Calculated properties

compound, space group, system, functional, result, measured
ZnPdF6, R-3, -, r²SCAN, volume 12.1 Å³/atom, volume = 12.10 Å³/atom (diffraction)
HfTa2C3, Immm, (010) surface, r2SCAN+rVV10, vacuum work function 3.41 eV, -